Computed values

With vdW-DF3-opt1, we obtain for CrB-type YGe an average volume per atom of 22.1 A^3/atom. Calculations on Nb₂FeCo₂ [Immm] with SevenNet-l3i5 (machine-learned potential) yield an average volume per atom of 13.9 A^3/atom. With PET-OMAD-S (machine-learned potential), we obtain for AgSnTlS₃ [Cmcm] (biaxially strained by +1.6% in the (001) plane) an average volume per atom of 23.3 A^3/atom. With PBEsol, we obtain for Cs₃Rb₂CuSbP [R3m] an average volume per atom of 37.0 A^3/atom. With MACE-MPA-0 (machine-learned potential), we obtain for NdBiO2Te [P21/m] an average volume per atom of 22.7 A^3/atom. Calculations on Ti₃NbW₂Ag₂ [Pmm2] (at 3 GPa) with MACE-MPA-0 (machine-learned potential) yield an average volume per atom of 16.6 A^3/atom. Calculations on InCrGaF6 [C2] with HISS yield an average volume per atom of 17.1 A^3/atom. Experiment gives unstrained BaFeO3 (R3m) a volume of 13.08 Å³/atom (293 K, diffraction). With PET-OMat-S (machine-learned potential), we obtain for cubic BaFeO₃ [Pm3̄m] (ε_[111] = -2.4%, uniaxial) an average volume per atom of 12.9 A^3/atom.